{"formula": "Tl₃Tm₂BiSe₆", "sg": "C2/m, no. 12", "xc": "r2SCAN+rVV10", "energy of formation [eV per atom]": -1.2}
{"formula": "Ca₂ZnN₂", "sg": "C2/m, no. 12", "xc": "HSE06", "calculated least direct gap [eV]": 1.31, "calculated band gap with spin-orbit coupling [eV]": 1.31, "experimental value": "Ca2ZnN2 (crystalline Ca2ZnN2, I4/mmm): smallest direct gap 1.9 eV (powder), band gap 1.6 eV (powder)"}
{"formula": "LaNb₄O₆", "sg": "P4/mmm, no. 123", "xc": "r2SCAN", "reflectance (450 nm) [%]": 36, "reflectance (550 nm) [%]": 44, "reflectance (633 nm) [%]": 45, "reflectance (650 nm) [%]": 42}
{"formula": "Ba₂RhAgIn₆", "sg": "P-3m1, no. 164", "xc": "r2SCAN", "volume [Å³ per atom]": 27}
{"formula": "PtO₂", "sg": "Cmce, no. 64", "xc": "r2SCAN+rVV10", "hole density of states mass [m_e]": 19, "effective density of valence states at 300 K [per cm³]": 2.1e+21, "distance to the next valence band [eV]": 0.00}
{"formula": "TlAg₂RhF₈", "sg": "P2/m, no. 10", "xc": "r2SCAN", "electrons per atom (filled shells, Rh 4d)": 7.0, "band centre from the valence band top (filled shells, Rh 4d) [eV]": -2.23, "electrons per atom (filled shells, F 2p)": 5.6, "band centre from the valence band top (filled shells, F 2p) [eV]": -4.75}
{"formula": "Rb₂TlVOF₅", "sg": "I4mm, no. 107", "xc": "r2SCAN+U", "magnetisation [T]": 0.063}
{"formula": "TlTaO₄", "sg": "P2/c, no. 13", "xc": "r2SCAN", "distance to the next valence band [eV]": 0.03}